{"formula": "CaZnPH", "sg": "R-3m", "xc": "HSE12s", "calculated width of the largest electronic gap close to EF [eV]": 1.551, "calculated highest occupied to lowest unoccupied eigenvalue gap [eV]": 1.551}
{"formula": "SnGe2Si3N8", "sg": "R-3m", "case": "neutral Ge-on-Si antisite, 28-atom cell", "xc": "SCAN0", "calculated width of the largest electronic gap close to EF [eV]": 4.334, "calculated highest occupied to lowest unoccupied eigenvalue gap [eV]": 4.334}
{"formula": "Mg2C3", "sg": "Pnnm", "case": "O substituting for C (5-fold site), 8.33% O", "xc": "HSE", "calculated width of the largest electronic gap close to EF [eV]": 2.377, "calculated highest occupied to lowest unoccupied eigenvalue gap [eV]": 2.377}
{"formula": "triclinic Al₃Ga₃InSb₇", "sg": "P1", "case": "neutral gallium vacancy (V(Ga)) (site 2 of 3), 28-atom cell", "xc": "HSE", "calculated width of the largest electronic gap close to EF [eV]": 0.624, "calculated highest occupied to lowest unoccupied eigenvalue gap [eV]": 0.000}
{"formula": "orthorhombic MgO₃V", "sg": "Cmcm", "case": "calcium-on-magnesium substitution (Ca(Mg)), 1 in 6", "xc": "HSE", "calculated width of the largest electronic gap close to EF [eV]": 3.874, "calculated highest occupied to lowest unoccupied eigenvalue gap [eV]": 3.874, "net μ_spin per cell [Bohr magnetons]": 6, "highest spin magnetic moment among all atomic sites [Bohr magnetons]": 0.796}
{"formula": "Al4NP2As", "sg": "Cm", "xc": "r²SCAN", "calculated width of the largest electronic gap close to EF [eV]": 0.639, "calculated highest occupied to lowest unoccupied eigenvalue gap [eV]": 0.639}
{"formula": "trigonal Cd₃HgSe₃Te", "sg": "P3m1", "xc": "B3LYP", "calculated width of the largest electronic gap close to EF [eV]": 0.699, "calculated highest occupied to lowest unoccupied eigenvalue gap [eV]": 0.699}
{"formula": "monoclinic Ca₃O₁₂Sn₄Sr", "sg": "Pm", "case": "aluminum-on-tin substitution (Al(Sn)) (site 2 of 2), 1 in 8", "xc": "vdW-DF2", "calculated width of the largest electronic gap close to EF [eV]": 2.433, "calculated highest occupied to lowest unoccupied eigenvalue gap [eV]": 0.115}
{"formula": "tetragonal CuGaO₃SSr₂", "sg": "P4/nmm", "case": "tin-on-gallium substitution (Sn(Ga)), 12.5% Sn", "xc": "v2-sregTM", "calculated width of the largest electronic gap close to EF [eV]": 0.534, "calculated highest occupied to lowest unoccupied eigenvalue gap [eV]": 0.000, "experiment": "undoped CuGaO3SSr2 (P4/nmm): band gap = 2.43 eV (powder, diffuse reflectance)"}
{"formula": "monoclinic lutetium orthovanadate", "sg": "C2/c", "case": "bismuth-on-vanadium substitution (Bi(V)), 1 in 4", "xc": "HSE", "calculated width of the largest electronic gap close to EF [eV]": 3.518, "calculated highest occupied to lowest unoccupied eigenvalue gap [eV]": 3.518, "experiment": "LuVO4 (I41/amd): optical gap = 3.76 eV (at an unstated temperature, by optical absorption, on a single crystal)"}
{"formula": "alpha-arsenic triselenide", "case": "mercury-on-arsenic substitution (Hg(As)) (site 1 of 2), 1 in 16", "xc": "MVS", "calculated width of the largest electronic gap close to EF [eV]": 1.594, "calculated highest occupied to lowest unoccupied eigenvalue gap [eV]": 0.000, "experiment": "undoped As2Se3 (monoclinic, P21/c): optical gap = 2.0 eV (single crystal, 10 K, direct-transition fit to absorption edge)"}
{"formula": "HfTiSnS6", "sg": "P3m1", "case": "Zr substituting for Hf, 1 in 4", "xc": "AK13", "calculated width of the largest electronic gap close to EF [eV]": 1.012, "calculated highest occupied to lowest unoccupied eigenvalue gap [eV]": 1.012}
{"formula": "cubic Ba₂O₆TiZr", "sg": "Fm-3m", "case": "gallium-on-titanium substitution (Ga(Ti)), 1 in 4", "xc": "HSE", "remark": "doubtful: the moment doesn't fit the electron count, so bands are partly filled on this k-mesh", "calculated width of the largest electronic gap close to EF [eV]": 3.647, "calculated highest occupied to lowest unoccupied eigenvalue gap [eV]": 0.000, "net μ_spin per cell [Bohr magnetons]": 0.500, "highest spin magnetic moment among all atomic sites [Bohr magnetons]": 0.066, "experiment": "undoped Ba2O6TiZr (alloy, Pm-3m): band gap = 3.3 eV (diffuse reflectance)"}
{"formula": "monoclinic AuI₄O₁₂Rb", "sg": "C2", "xc": "HSE", "calculated width of the largest electronic gap close to EF [eV]": 3.808, "calculated highest occupied to lowest unoccupied eigenvalue gap [eV]": 3.808, "experiment": "band gap = 2.5 eV"}
{"formula": "orthorhombic ordered Mg₂.₅Zn₀.₅N₂", "sg": "Pmmn", "xc": "DD-r2SCANH", "calculated width of the largest electronic gap close to EF [eV]": 2.664, "calculated highest occupied to lowest unoccupied eigenvalue gap [eV]": 2.664}
{"formula": "CdZn5O6", "sg": "Pm", "case": "Y substituting for Zn (site 4 of 5), 1 in 10", "xc": "HSE", "calculated width of the largest electronic gap close to EF [eV]": 1.768, "calculated highest occupied to lowest unoccupied eigenvalue gap [eV]": 0.000}
{"formula": "Y3BiO6", "sg": "R-3", "xc": "LDA", "calculated width of the largest electronic gap close to EF [eV]": 2.797, "calculated highest occupied to lowest unoccupied eigenvalue gap [eV]": 2.797}
{"formula": "triclinic H₃LiO₆Se₂", "sg": "P1", "xc": "mBJ", "calculated width of the largest electronic gap close to EF [eV]": 5.842, "calculated highest occupied to lowest unoccupied eigenvalue gap [eV]": 5.842, "experiment": "H3LiO6Se2 (Pc): optical gap = 4.9 eV (single crystal, 293 K, optical absorption edge)"}
{"formula": "MgHg2ZnTe4", "sg": "R3m", "case": "neutral Hg-on-Te antisite (next to 3 Hg and 1 Zn), 32-atom cell", "xc": "HSEsol", "calculated width of the largest electronic gap close to EF [eV]": 0.243, "calculated highest occupied to lowest unoccupied eigenvalue gap [eV]": 0.243}
{"formula": "monoclinic strontium molybdate", "sg": "C2/c", "xc": "BEEF-vdW", "calculated width of the largest electronic gap close to EF [eV]": 3.717, "calculated highest occupied to lowest unoccupied eigenvalue gap [eV]": 3.717}
{"formula": "orthorhombic iron disilicide", "case": "osmium-on-iron substitution (Os(Fe)) (site 2 of 2), 1 in 8", "xc": "DD-PBE0", "calculated width of the largest electronic gap close to EF [eV]": 0.868, "calculated highest occupied to lowest unoccupied eigenvalue gap [eV]": 0.868, "experiment": "FeSi2 (β, Cmce): band gap = 0.83 eV (single crystal, indirect, p-type, extrapolated to 0 K, exciton binding energy of 12.6 meV assumed, optical absorption)"}
{"formula": "monoclinic AlAs₂Ga₃Sb₂", "sg": "C2", "xc": "HSE", "calculated width of the largest electronic gap close to EF [eV]": 1.296, "calculated highest occupied to lowest unoccupied eigenvalue gap [eV]": 1.296}
{"formula": "BaZrO3", "sg": "I4/mcm", "case": "Pb substituting for Zr, 1 in 8", "xc": "HSE", "calculated width of the largest electronic gap close to EF [eV]": 4.260, "calculated highest occupied to lowest unoccupied eigenvalue gap [eV]": 4.260, "experiment": "undoped BaZrO3 (perovskite, Pm-3m): band gap = 5.0 eV (powder, optical spectroscopy)"}
{"formula": "BaYSe2F", "sg": "P4/mmm", "case": "neutral O interstitial, 30-atom cell", "xc": "HISS+SOC", "calculated width of the largest electronic gap close to EF [eV]": 2.977, "calculated highest occupied to lowest unoccupied eigenvalue gap [eV]": 2.977}